First-principles data

B2 RuGa, +1.5% biaxial strain in the (001) plane | HSEsol | calculated band-gap energy 0.00 eV
C2H2BClF3N (P-1, No. 2) | r²SCAN+D3(BJ) | mean atomic volume 12.1 Å³ per atom [expt.: volume = 12.98 Å³/atom (173 K, diffraction)]
TiNb6In (Amm2), at 3 GPa | r²SCAN | mean atomic volume 17.9 Å³ per atom
La2Sc6SbAs7 (Imm2, No. 44) | r²SCAN | E_f -1.52 eV atom⁻¹
Ni3Au (I4/mmm, No. 139) | HSE12s (remark: doubtful: the run may have ended in a false, metastable or unconverged electronic or spin state) | net spin moment 0.76 Bohr magnetons per atom [expt.: Ni0.75Au0.25 (alloy, Fm-3m): saturation moment per atom = 0.32 μB (quenched solid solution, from saturation magnetisation extrapolated to 0 K)]
NiCo3Ge3Si (R3) | PET-OMat-S (machine-learned potential) (remark: without LO-TO splitting) | highest optical phonon frequency at Γ 360 cm⁻¹
HfZr2S2Te4 (Cm), +1.2% biaxial strain in the (001) plane | rev-vdW-DF2 | calculated band-gap energy 0.00 eV
HfAlGa2 (P4/mmm, No. 123) | GGA-PBEsol | mean atomic volume 16.7 Å³ per atom